Compound & Space group & System & experiment & Functional & Result \\
\hline
cubic GaAl$_{3}$P$_{4}$ & P$\bar{4}$3m & - & - & rSCAN & E$_{form}$ -0.70 eV per atom \\
orthorhombic SnGe$_{2}$TiO$_{8}$ & Cmm2 & - & - & rigid-ion Morse (force field) & bulk modulus B$_{0}$ 249 GPa \\
orthorhombic HgMgCa$_{2}$N$_{2}$I$_{2}$ & Cmm2 & - & - & DFT (PBEsol) & E$_{form}$ -0.73 eV per atom \\
rhombohedral WV$_{8}$Ta$_{3}$ & R3m & +1.2% equibiaxial strain in (0001) & - & DFT (PBE) & density of states N(E) averaged over approximately E$_{F}$ ± 0.4 eV 0.832 states/eV per atom; E$_{strain}$ 2.999 meV atom⁻¹; ⟨σ$_{∥}$⟩ (tension positive) 2.906 GPa \\
wurtzite indium phosphide & P6$_{3}$mc & - & InP (P63mc): band gap 1.42 eV (nanostructure, 300 K, photoluminescence) & HSE06+D3(BJ) & computed band gap 1.28 eV \\
MoWSe$_{4}$ & - & 2D sheet, uniaxial ε = +2.25% along the shortest lattice translation & - & DFT (PBEsol) & conduction band minimum below the vacuum level 3.79 eV \\
monoclinic Ti$_{2}$Cd$_{2}$P$_{3}$Cl$_{3}$ & C2/m & 6 GPa & - & PBE+D3(BJ) & average volume per atom 18.1 A^3/atom \\
hexagonal NiCr$_{4}$Zr$_{9}$ & P6$_{3}$/mmc & - & - & DFT (PBE) & average volume per atom 18.8 A^3/atom \\